When MgZnO2 (alloy, P63mc) is measured, the band gap is 4.5 eV (film).
Q: What does DFT-LDA give for MgZnO2 in P63mc?
A: The theoretical direct band gap is 1.732 eV.

Task: estimate the r2SCAN meta-GGA result for Cd2Zn3S2Se3 in Imm2 (+1.5% biaxial strain in the (001) plane).
Answer: atomic volume 23.9 Å³ per atom

Task: estimate the rVV10 result for intermetallic RuNiZnGa in F-43m, #216.
Answer: min. optical phonon freq. at Γ (imag. as negative) 177.2 cm⁻¹

Task: estimate the r2SCAN+D3(BJ)-ATM result for AlCdNO in Pmc2_1, #26 (remark: without LO-TO splitting).
Answer: highest-frequency Γ mode without LO–TO splitting 750 cm⁻¹

Task: estimate the PBEsol+DMFT result for ZnPd5As (zinc palladium arsenide) in P4/mmm, #123.
Answer: largest local d moment surviving at long times in the paramagnet 0.015 Bohr magnetons, highest instantaneous on-site magnetic moment of the d electrons 0.666 Bohr magnetons and quasiparticle mass enhancement 1/Z 1.022

Task: estimate the HISS result for YGaH6 in R-3m (+2% biaxial strain in the (0001) plane, other dimensions held).
Answer: min. optical phonon freq. at Γ (imag. as negative) -721.0 cm⁻¹

When CuSbS2 (Pnma) is measured, a = 6.018, b = 3.796, c = 14.495 Å (diffraction, on the paper's own axes). When unstrained CuSbS2 (orthorhombic, Pnma) is measured, the density is 4.98 g/cm³.
Task: estimate the r2SCAN meta-GGA result for chalcostibite CuSbS2 in Pnma (-0.5% biaxial strain in the (001) plane).
Answer: a 6.052 angstrom, lattice parameter b 3.773 angstrom, c-axis length 14.62 angstrom, ρ 4.961 g/cm3, average nearest-neighbor distance ⟨dNN⟩ 2.324 angstrom and shortest Cu–X distance (X in the first shell) 2.279 angstrom

Task: estimate the DFT-LDA result for AgGeSb in P6_3mc, #186.
Answer: E_f 0.24 eV/atom

Task: estimate the r2SCAN meta-GGA result for In2AlGaS4 (indium aluminum gallium sulfide) in I-42m, #121.
Answer: E_f -0.88 eV/atom

Q: What does r2SCAN meta-GGA give for cubic perovskite MoBaO3 in Pm-3m, #221 (+3.6% equibiaxial strain in (001), other strain components zero)?
A: The min. optical phonon freq. at Γ (imag. as negative) is 119.9 cm⁻¹.

Q: What does r2SCAN-L give for intermetallic TaAuAl in I4mm, #107?
A: The atomic volume is 16.6 Å³ per atom.

Q: What does PET-OMat-S (machine-learned potential) give for TiPd2Cu in I4/mmm?
A: The incompressibility is 158 GPa.

Q: What does r2SCAN meta-GGA give for TaNbMoPd in F-43m?
A: The mean density of states in a window of roughly ±0.2 eV centred on EF is 1.098 states/eV per atom, the average Fermi velocity is 3.586 10⁵ m/s, the direction-averaged Drude plasma frequency is 5.653 eV and the bulk resistivity × MFP, directional mean is 6.606 10⁻¹⁶ Ω m².

Task: estimate the DFT (PBEsol) result for NaInSe2 in R-3m.
Answer: theoretical Eg 1.01 eV

Q: What does rMS-RPBEl give for BaMg2O3 (barium magnesium oxide) in Immm, #71 (at 2 GPa)?
A: The atomic volume is 13.4 Å³ per atom.

Task: estimate the r2SCAN+D3(BJ)-ATM result for Ba4Ge2SeS7 in P1, #1 (remark: doubtful: it includes the strain energy of another functional's geometry).
Answer: E_f -1.77 eV/atom